DFT results

crystal; space group; system; lab value; theory; volume per atom [Å3/atom]
CoNi2Si6; Immm; -3% uniaxial strain along [100]; -; DFT-PBEsol; 12.6
ordered Cd₀.₃₇₅Zn₀.₆₂₅S; P3m1; +1% uniaxial strain parallel to [11̄00]; -; DFT-r2SCAN; 21.7
Ag1 Cu2 Sn1; Pm; -; -; PET-OMAD-S (machine-learned potential); 15.3
Cu3 In2 O6 Sc1; C2/m; +1.6% (001) biaxial strain; -; PET-OMat-S (machine-learned potential); 14.2
Cd1 Ti1; R3̄m; -; Cd1 Ti1 (P4/nmm): volume = 18.88 Å³/atom (diffraction); DFT-PBEsol; 18.1
KTiO3; P4mm; -; -; DFT-r2SCAN; 14.9
orthorhombic CrVO₄; Cmcm; -; volume = 11.38 Å³/atom (diffraction); DFT-r2SCAN; 11.5
Re1 S8 Ta1 W2; P6̄m2; -1% uniaxial strain parallel to [112̄0]; -; r²SCAN+D3(BJ); 18.2
wurtzite ZnTe; -; -; volume = 27.59 Å³/atom (diffraction); PBE+D3(BJ); 28.4
Ga1 Hf4 N3; P6₃/mmc; -; -; DFT-PBEsol; 13.2
Ni3 Sn4; C2/m; at a pressure of 1.5 GPa; Ni3 Sn4 (C2/m) at ambient pressure: volume = 17.86 Å³/atom (diffraction); SevenNet-0 (machine-learned potential); 18.0
Ga1 K1 O2; Fd3̄m; at a pressure of 5 GPa; Ga1 K1 O2 (Pbca) at ambient pressure: volume = 15.07 Å³/atom (diffraction); DFT (LDA); 16.9